Computed values

[DFT (PBEsol)] Li3In (space group No. 225), (110)-oriented surface, 4.7 Å film: work function = 2.92 eV
[DFT (PBEsol)] LaBiO2I2, Sn(Bi) defect in a sheet, 1 in 4 (remark: doubtful): work function = 6.38 eV
[DFT (PBEsol)] Co2GeSi (space group No. 4), (001)-oriented surface, 13.5 Å film: work function = 4.58 eV
[DFT (PBEsol)] cubic NbC, (001)-oriented surface, 4.5 Å film: work function = 3.23 eV [expt.: NbC (Fm-3m): work function = 3.8 eV]
[DFT-LDA] PtCu (space group No. 99), (110)-oriented surface, 3.9 Å film: work function = 5.80 eV
[DFT-LDA] MnP-type IrSi, (001)-oriented surface, 12.6 Å film: work function = 4.93 eV [expt.: IrSi (Pnma): work function = 5.08 eV (photoemission in UHV)]
[DFT (PBE)] B2 RuSi, (110)-oriented surface, 4.2 Å film: work function = 4.77 eV
[DFT (PBEsol)] Ti4C3N (space group No. 166), (11-20)-oriented surface, 6.0 Å film: work function = 3.58 eV
[DFT (PBEsol)] AuCd3 (space group No. 221), (111)-oriented surface, 7.4 Å film: work function = 4.44 eV
[DFT (PBE)] hcp Al (space group P63/mmc), (11-20) surface, 5.7 Å film: work function = 4.05 eV [expt.: Al (phase not stated): work function = 4.28 eV (electrode, literature value used for barrier calculation)]
[r2SCAN meta-GGA] CoNiGeSi (space group No. 26), (010)-oriented surface, 11.6 Å film: work function = 4.37 eV
[DFT (PBEsol)] NaPb (space group No. 123), (110)-oriented surface, 11.9 Å film: work function = 3.18 eV